{"formula": "Cu2Ga2SeTe3", "sg": "C2", "xc": "HSE06", "cell volume per atom [Å^3/atom]": 26}
{"formula": "tetragonal La2GaTe", "sg": "P4/mmm", "xc": "HSE06", "cell volume per atom [Å^3/atom]": 33}
{"formula": "MgGeTe2", "sg": "R-3m", "xc": "PBEsol", "cell volume per atom [Å^3/atom]": 26}
{"formula": "trigonal RaInO6I", "sg": "P312", "xc": "GAM", "cell volume per atom [Å^3/atom]": 17}
{"formula": "orthorhombic tridymite (silicon dioxide)", "sg": "C2221", "case": "uniaxially strained by -3% along [001]", "xc": "PBEsol", "cell volume per atom [Å^3/atom]": 15, "measured": "unstrained SiO2 (C2221): volume = 15.08 Å³/atom (diffraction)"}
{"formula": "monoclinic yttrium orthoniobate", "sg": "P2/c", "case": "uniaxially strained by +2.4% along [100]", "xc": "r²SCAN", "cell volume per atom [Å^3/atom]": 12, "measured": "unstrained YNbO4 (C2/c): volume = 12.22 Å³/atom (diffraction)"}
{"formula": "Ba2ZnO2Cl2", "sg": "C2/m", "xc": "r²SCAN", "cell volume per atom [Å^3/atom]": 23}
{"formula": "GaAl3SbAs3", "sg": "R3m", "case": "-3.6% uniaxial strain along [1-100]", "xc": "r²SCAN", "cell volume per atom [Å^3/atom]": 24}
{"formula": "monoclinic Ba2SrB2O6", "sg": "C2/m", "xc": "r²SCAN", "cell volume per atom [Å^3/atom]": 15}
{"formula": "orthorhombic LuGa2N3", "sg": "Imm2", "xc": "SevenNet-0+D3(BJ) (machine-learned potential)", "cell volume per atom [Å^3/atom]": 13}
{"formula": "trigonal SrAg2Se2", "sg": "P-3m1", "xc": "SevenNet-0 (machine-learned potential)", "cell volume per atom [Å^3/atom]": 25}
{"formula": "tetragonal CaRhN", "sg": "P4/mmm", "xc": "optB86b-vdW", "cell volume per atom [Å^3/atom]": 16}
{"formula": "Zn3SnS4", "sg": "P4/mmm", "xc": "HISS", "cell volume per atom [Å^3/atom]": 18}
{"formula": "monoclinic BaCaH2O2At2", "sg": "Cm", "xc": "PBEsol", "cell volume per atom [Å^3/atom]": 25}
{"formula": "Pb4CaTe5", "sg": "I4/mmm", "xc": "HSE06", "cell volume per atom [Å^3/atom]": 34}
{"formula": "rhombohedral Rb2AuCl", "sg": "R-3m", "xc": "TPSS", "cell volume per atom [Å^3/atom]": 42}